DFT results

Li2TeS3 (P21/c) was studied in MACE-MPA-0+D3(BJ) (machine-learned potential), where its formation energy equals -0.82 eV/atom.
Y4N2SSe2 (C2/m) was studied in DFT-PBEsol, where its formation energy equals -1.97 eV/atom.
Fe₆Ga₄Si₃Ge₅ (#38) was studied in SevenNet-0 (machine-learned potential), where its formation energy equals -0.21 eV/atom.
Within BEEF-vdW, ZrSe₂I₂ (#2) is found to have a formation energy of -1.02 eV/atom.
MoWNi₄Si₆ (#6) was studied in hybrid DFT (HSE06) (remark: doubtful: it includes the strain energy of another functional's geometry), where its formation energy equals -0.47 eV/atom.
Within PET-OMat-S (machine-learned potential), Fe₄Co₃Pd (#141) is found to have a formation energy of 0.01 eV/atom.
BaCoO3 (Cmcm) was studied in DFT (r2SCAN), where its formation energy equals -1.91 eV/atom.
Within DFT (r2SCAN), CsRb₂ScF₆ (#225) is found to have a formation energy of -3.47 eV/atom.
Within SevenNet-0 (machine-learned potential), barium orthostannate (Ba₂SnO₄) (#40) is found to have a formation energy of -2.28 eV/atom.
Within DFT-PBEsol, thallium carbonate (Tl₂CO₃) (#12) is found to have a formation energy of -1.16 eV/atom. Experimentally, Tl2CO3 (C2/m) has a formation enthalpy of -700 kJ/mol (298 K).
Mg₁₅Rh₃Cu₂Hg (#12) was studied in DFT (LDA) (remark: doubtful: it includes the strain energy of another functional's geometry), where its formation energy equals -0.16 eV/atom.
Within DFT (r2SCAN), TiPt₂Al₄ (#166) is found to have a formation energy of -0.94 eV/atom.
Zr₂Pt₂GaBi (#122) was studied in hybrid DFT (HSE06), where its formation energy equals -1.08 eV/atom.
Within PET-MAD-S 1.6 (machine-learned potential), BaScP (#129) is found to have a formation energy of -1.10 eV/atom.
Within hybrid DFT (HSE06), BaLa₃ (#123) (remark: doubtful: it includes the strain energy of another functional's geometry) is found to have a formation energy of 0.10 eV/atom.
TiHfCN (#123) was studied in DFT (r2SCAN), where its formation energy equals -1.58 eV/atom.
CuNi₂Au₃Ag₃In₆ (#146) was studied in PET-OMat-S (machine-learned potential), where its formation energy equals -0.07 eV/atom.
Fe₂Ni₃Al₃ (#38) was studied in MS-PBEl (remark: doubtful: it includes the strain energy of another functional's geometry), where its formation energy equals -0.49 eV/atom.
Cd₂Zn₄STe₂Se₃ (#8) was studied in hybrid DFT (HSE06), where its formation energy equals -0.74 eV/atom.
Within MACE-MPA-0 (machine-learned potential), SrMgPdGe₂ (#119) is found to have a formation energy of -0.60 eV/atom.
CoCuSnBi (#156) was studied in DFT (r2SCAN), where its formation energy equals 0.17 eV/atom.
GaAlInN₃ (#9) was studied in WC (remark: doubtful: it includes the strain energy of another functional's geometry), where its formation energy equals -0.62 eV/atom.
Fe₄PdPtB₄ (#83) was studied in SevenNet-l3i5 (machine-learned potential), where its formation energy equals -0.21 eV/atom.
CsRbBr₂F₂ (#63) was studied in hybrid DFT (HSE06), where its formation energy equals -1.87 eV/atom.
Li₂Cd₂Ti (#83) was studied in SevenNet-0 (machine-learned potential), where its formation energy equals -0.04 eV/atom.
AuSn (#62) was studied in r²SCAN+rVV10, where its formation energy equals -0.12 eV/atom. When AuSn (P63/mmc) is measured, the formation enthalpy is -30.5 kJ/mol (at 273 K, by metal solution calorimetry).
Within DFT-PBEsol, Cs₄HF₂Br (#47) is found to have a formation energy of -1.78 eV/atom.
Within r²SCAN+D3(BJ), HfSn4S9Se (Cm) is found to have a formation energy of -0.81 eV/atom.
Within DFT (r2SCAN), MnAl₆Si₂ (#189) is found to have a formation energy of 0.03 eV/atom.
Within DFT (LDA), Sb₃As₅Se₁₂ (#6) (remark: doubtful: it includes the strain energy of another functional's geometry) is found to have a formation energy of -0.12 eV/atom.
Within hybrid DFT (HSE06), Ga₃AlP₃As (#6) (remark: doubtful: it includes the strain energy of another functional's geometry) is found to have a formation energy of -0.54 eV/atom.
MgSn₄ZnO₆ (#8) was studied in MS0 (remark: doubtful: it includes the strain energy of another functional's geometry), where its formation energy equals -1.46 eV/atom.